Simulation summary

PET-OMAD-S+D3(BJ) (machine-learned potential) predicts that PbZn4S5 in R3m has a volume of 20.8 Å³ per atom.
EAM (force field) gives PtPdAu6 intermetallic in P4/mmm (-1.2% equibiaxial strain in (001)) a volume of 16.3 Å³ per atom.
PET-OMat-S (machine-learned potential) gives hexagonal close-packed wolfram a volume of 16.6 Å³ per atom. Experimentally, W (Im-3m) has a volume of 15.85 Å³/atom (diffraction).
PBEsol gives SnMg4SiO8 in P2/m a volume of 10.1 Å³ per atom.
LDA predicts that Al2O2Se in I4/mmm has a volume of 12.0 Å³ per atom.
revPBE predicts that tellurium-I (remark: doubtful: it relaxed to a cell whose proportions differ from the given one's by over 8%) has a volume of 37.4 Å³ per atom. In experiments on it, the volume is 33.94 Å³/atom (diffraction).
PBE predicts that tin scandium tantalum oxide (Sn2ScTaO6) in Fm-3m (5 GPa) has a volume of 13.2 Å³ per atom.
PBEsol gives LiAsWO6 in Imma a volume of 13.3 Å³ per atom.